Simulation summary

When ordered LaSb0.25As0.75 (Pm-3m) is calculated with HSEsol (remark: doubtful: the step to a band edge, which was taken from another method's bands, may not hold here), the calculated band gap is 0.0 eV. When ordered Sn0.5Ge0.5O2 (Pmn2_1) is calculated with r2SCANh, the calculated band gap is 2.6 eV. We ran hybrid DFT (HSE06) on TiGe3O8 (Immm) and found that its calculated band gap is 3.4 eV. We ran WC on IrH3 (R-3c) and found that its calculated band gap is 0.7 eV. When an isolated sheet of silicon phosphide (-1% in-plane biaxial strain) is calculated with DFT (PBEsol), the calculated band gap is 1.8 eV. We ran DFT (PBE) on ordered Mg0.375Zn0.625O (P3m1) (ordered P3m1 structure with 38% unlike-atom pairs) and found that its calculated band gap is 1.5 eV. We ran DFT (r2SCAN) on Pt3PdGe4 (Pm) and found that its calculated band gap is 0.0 eV. We ran DFT (r2SCAN) on SnSi5C6 (P3m1) (+0.8% uniaxial strain along [0001]) and found that its calculated band gap is 1.0 eV. When Sr3PCl3 (Pm-3m) is calculated with DFT (PBEsol), the calculated band gap is 1.5 eV. We ran r2SCAN+rVV10 on GeScSb3S7 (P3m1) (ε_[0001] = -2%, uniaxial) and found that its calculated band gap is 0.7 eV. We ran HSE06@PBE on a sheet of SnPtSSe3 and found that its calculated band gap is 1.5 eV. When RuRh2CoAl4 (P4mm) is calculated with WC, the calculated band gap is 0.0 eV. We ran r2SCAN+D4 on LiCaGa (P-6m2) (-1.6% biaxial strain in the (0001) plane) and found that its calculated band gap is 0.0 eV. We ran DFT (PBE) on RuCoNi2Si8 (P2/m) (-3% biaxial strain in (001), no Poisson relaxation) and found that its calculated band gap is 0.0 eV. When ordered Mg0.5Zn0.5O (P3m1) (ε_[11-20] = -0.8%, uniaxial) is calculated with HSE06@PBE, the calculated band gap is 3.5 eV. When Mg0.5Zn0.5O (alloy, P63mc) is measured, the band gap is 4.5 eV (film). When Pb2SnHfO6 (R3m) (ε_[11-20] = -3%, uniaxial) is calculated with HSE06@PBE (remark: doubtful: the step to a band edge, which was taken from another method's bands, may not hold here), the calculated band gap is 4.4 eV.